Computed values

PET-OMat-S (machine-learned potential) run on LiCa2AgCl6 (R3), at 2 GPa finished: atomic volume = 23.8 Å³/atom
r²SCAN run on YNbCN (P-6m2) finished: mass density = 6.770 g/cm^3, average nearest-neighbor distance ⟨dNN⟩ = 2.302 Å, lattice parameter a = 3.239 Å, c lattice constant = 11.22 Å, ⟨dNN⟩ (Y site, 6-fold coordination) = 2.415 Å
MACE-MPA-0 (machine-learned potential) run on MnFe2Pd2Ni7 (Pmm2) finished: wavenumber of the lowest-lying optical phonon at the Brillouin zone centre (negative if imaginary) = 95.06 cm^-1
GGA-PBEsol run on Au3InSb2 (Cmcm) finished: reflectivity at 589 nm = 78.11 %, 589 nm refractive index = 1.764, 589 nm extinction coefficient = 4.958, 193 nm extinction coefficient = 1.852
TM run on NiIn (Cmmm), at 9 GPa finished: density of electronic states g(E) within roughly 0.4 eV on either side of the Fermi level = 0.454 states/eV per atom
HSE run on MnIr2 (C2/m) (remark: not the ground state; doubtful) finished: atomic volume = 12.8 Å³/atom
PBEsol+DMFT run on Li14Mn2O9 (P-3) finished: largest persistent d-electron local moment in the paramagnet = 4.759 μ_B, largest instantaneous d-shell moment m_inst = 4.784 μ_B
GGA-PBEsol run on KBi2NbO6 (R3) finished: median photon energy of the optical transitions = 5.519 eV
r²SCAN run on MAX-phase V2GaC, -1.2% biaxial strain in the (10-10) plane finished: atomic volume = 11.6 Å³/atom
GGA-PBEsol run on SrCoSb (P6_3/mmc) (remark: doubtful) finished: density of electronic states g(E) within roughly 0.2 eV on either side of the Fermi level = 1.102 states/eV per atom
rMS-RPBEl run on WRuCu (I4mm), +2% biaxial strain in the (110) plane, other dimensions held finished: density of electronic states g(E) within roughly 0.2 eV on either side of the Fermi level = 0.943 states/eV per atom, Fermi velocity averaged over the Fermi surface = 2.052 10⁵ m/s
PET-OMat-S (machine-learned potential) run on AgPtCuAl5 (P4mm) finished: enthalpy of formation = -0.27 eV/atom
MS0 run on Lu3PdNi2 (P4/mmm) finished: density of electronic states g(E) within roughly 0.2 eV on either side of the Fermi level = 0.591 states/eV per atom
r2SCAN+SOC run on La6InSn2 (P-62m) finished: atomic volume = 33.9 Å³/atom
r²SCAN run on Na2CdGeS4 (I-42m) finished: average electron effective mass = 0.27 m0
sX-LDA run on carbon dioxide (Fm-3m), at 4 GPa finished: theoretical E_gap = 0.00 eV
TM run on Ag2Se (Pn-3m) finished: atomic volume = 29.3 Å³/atom [experiment: Ag2Se (P212121): volume 19.86 Å³/atom (290 K, diffraction)]
PET-OMat-S (machine-learned potential) run on MgZrAg (P4/nmm) finished: B0 = 65 GPa
HSE run on BaSn2O3 (C2/c), at 2 GPa finished: atomic volume = 20.1 Å³/atom
SOGGA run on HgCdSeTe (P-4m2) finished: theoretical E_gap = 0.00 eV
r2SCAN+D3(BJ) run on germanium tetrabromide (I-42m), at 1.5 GPa finished: average electron effective mass = 1.01 m0
r²SCAN run on Fe2Cu3Ge (P6_3/mmc) finished: density of electronic states g(E) within roughly 0.4 eV on either side of the Fermi level = 0.571 states/eV per atom, spin polarization near the Fermi level = -43.38 %, largest local spin magnetic moment μ_spin = 3.011 μ_B
r²SCAN run on InV4NiSe8 (F-43m) (remark: doubtful; without LO-TO splitting) finished: highest phonon wavenumber at q = 0 (without LO–TO splitting) = 272 cm^-1
GGA-PBEsol run on Pd5AuIn4 (P4/mmm), +1% biaxial strain in the (100) plane finished: density of electronic states g(E) within roughly 0.2 eV on either side of the Fermi level = 0.354 states/eV per atom, energy difference ΔE with respect to the unstrained lattice = 0.220 meV atom⁻¹, mean in-plane stress (negative in compression) = 0.501 GPa
BLYP run on cubic perovskite sodium tantalate finished: Poisson's ratio from the Hill-averaged bulk and shear moduli = 0.255, longitudinal acoustic velocity (polycrystalline average) = 7.169 km s⁻¹, polycrystalline transverse sound velocity = 4.110 km s⁻¹, θD from the mean sound velocity = 580.4 K
r²SCAN run on Zr2V2C3 (C2/m) finished: density of electronic states g(E) within roughly 0.2 eV on either side of the Fermi level = 0.391 states/eV per atom
SevenNet-l3i5 (machine-learned potential) run on Rh5Ni (P-3m1) finished: wavenumber of the lowest-lying optical phonon at the Brillouin zone centre (negative if imaginary) = 57.31 cm^-1
GGA-PBEsol run on CdBr3 (C2) finished: mass density = 4.134 g/cm^3, average nearest-neighbor distance ⟨dNN⟩ = 2.580 Å, lattice parameter a = 12.11 Å, unit-cell parameter b = 6.276 Å, c lattice constant = 8.898 Å, β (conventional cell) = 123.2 degrees
rigid-ion Morse (force field) run on Al4SiO8 (C2/m) finished: atomic volume = 9.2 Å³/atom
PET-OMat-S (machine-learned potential) run on SrCaTe4 (P4/nbm), +0.8% uniaxial strain along [110] finished: energy difference ΔE with respect to the unstrained lattice = 0.542 meV atom⁻¹, uniaxial stress (tension positive) = 0.641 GPa
GGA-PBEsol run on KRb5Ag2Br4 (C2/m), -2.25% uniaxial strain along [100], other dimensions held finished: energy difference ΔE with respect to the unstrained lattice = 1.266 meV atom⁻¹, uniaxial stress (tension positive) = -0.451 GPa
GGA-PBEsol run on Rh2CoPtAl4 (R-3m), +2% biaxial strain in the (0001) plane, other dimensions held finished: magnetization M = 0.13 μB/atom